First-principles data

compound	symmetry	system	method	remark	net magnetization [μB/atom]	experimental value
Pd3Ni4	Immm	-	r²SCAN	-	0.60	-
Li2MnCl4	I-4	-	SCAN	-	0.71	-
Cs2FeF6	P-3m1	spins ferromagnetic	AM05	-	0.44	-
MoAgCl6	R-3	-	AM05	-	0.12	-
UFeSn	P-62m	-	TM	doubtful	0.41	-
FeNiTe	P-3m1	-	rev-vdW-DF2	-	0.85	-
Fe2Ga2S5	P-3m1	-	PBEsol+SOC	not the ground state	0.82	-
TiFeCoSi	F-43m	-	PBEsol	-	0.25	saturation moment per atom = 0.3108 μB (magnetometry)
VMnPd6	P4/mmm	-	LDA	-	0.58	-
Sc2CrIr9	P4/mmm	-	r²SCAN	-	0.07	-
copper dichloride	-	ultrathin sheet, uniaxial strain of +2.4% in the sheet plane, transverse to the shortest primitive vector	HSE03	-	0.33	-
Co3IrN	Pm-3m	-	HSE12	-	1.39	-
Au4MnSe4	I-42m	cell parameters taken from Au4MnTe4	r²SCAN	-	0.41	-
Li2EuGeS4	I-42m	+1.5% biaxial strain in the (100) plane, other dimensions held	M05-2X	-	0.88	-
CoAgCu3	R3m	-3% biaxial strain parallel to (0001), zero out-of-plane strain	r²SCAN	-	0.36	-
CaCoSb2	P4/nmm	at 8 gigapascals	LDA+SOC	-	0.12	-
Ni2ZrSnO6	R3	FM	LDA+U	-	0.40	-
Cu4CoAl5	P4/mmm	-	r²SCAN	-	0.08	-
FeCuSb2O6	R3	-	LDA+U	-	0.50	-
VSi7C8	P3m1	-	r²SCAN	-	0.05	-
IrCo2Pt2	P4/n	cell parameters taken from IrCo2Ni2	BEEF-vdW	-	0.60	-
MnFe14Al	Cmmm	+1.5% [001] uniaxial strain, lateral dimensions fixed	r²SCAN	-	2.31	-
UPdAs2	P4/nmm	-	PBEsol	-	0.30	-
CuGeF4	C2/c	at 3 gigapascals	r²SCAN	-	0.17	-